DFT results

r2SCAN predicts that Cd2SnSiP4 (I-4) has a volume of 23.3 Å³ per atom.
HSE06+D3 gives Ge3As2O9 (P63/m) a volume of 14.6 Å³ per atom.
PBEsol gives the lanthanum germanide LaGe (Cmcm) a volume of 26.0 Å³ per atom.
In the lab, Si (Ia-3) shows a volume of 18.26 Å³/atom (diffraction). r2SCAN gives Si-III a volume of 18.3 Å³ per atom.
r2SCAN gives the thallium lead selenide TlPb4Se5 (I4/mmm) a volume of 29.1 Å³ per atom.
r2SCAN gives the indium gallium oxide InGaO2 (R-3m) a volume of 12.6 Å³ per atom.
In experiments on MgS (Fm-3m), the volume is 17.61 Å³/atom (diffraction). r2SCAN gives zinc-blende MgS a volume of 22.6 Å³ per atom.
rev-vdW-DF2 predicts that Mg2In2Te5 (P-3m1) has a volume of 32.7 Å³ per atom.
r2SCAN predicts that the cesium aluminum titanium oxide CsAlTiO4 (Imm2) has a volume of 18.4 Å³ per atom.
r2SCAN gives HfMn3 (P3m1) a volume of 15.6 Å³ per atom.
r2SCAN predicts that the Fe-Pt compound Fe5Pt4 (I4/mmm) has a volume of 13.8 Å³ per atom.
r2SCAN+rVV10 predicts that the Zr-Sn compound Zr5Sn4 (P63/mcm) has a volume of 22.1 Å³ per atom.